Computed values

At the LDA level, Cs (Fm-3m) shows a speed of sound for longitudinal waves of 1.28 km/s, a shear-wave speed of 0.623 km/s and a Θ_D of 43.0 K. Experimentally, Cs (Im-3m) has a Debye temperature of 39 K (calorimetric, low-temperature limit). Experimentally, Cs (bcc, Im-3m) has a longitudinal speed of sound of 1090 m/s (293 K) and a transverse speed of sound of 590 m/s. At the LDA level, rock salt EuS shows a speed of sound for longitudinal waves of 4.43 km/s, a shear-wave speed of 2.68 km/s and a Θ_D of 303 K. Measurements on it find a Debye temperature of 276 K (NaCl type, from elastic constants). According to vdW-DF3-opt2, CrB-type NbB (Cmcm) has a speed of sound for longitudinal waves of 8.46 km/s, a shear-wave speed of 5.18 km/s and a Θ_D of 756 K. In the lab, it shows a Debye temperature of 566 K (0 K). At the vdW-DF2 level, α-Ti3AlC2 shows a speed of sound for longitudinal waves of 8.51 km/s, a shear-wave speed of 5.32 km/s and a Θ_D of 735 K. As measured, it has a longitudinal speed of sound of 8.88 km/s (polycrystal, ultrasonic pulse-echo), a transverse speed of sound of 5.44 km/s (polycrystal, ultrasonic pulse-echo) and a Debye temperature of 760 K (from elastic constants, elastic measurements).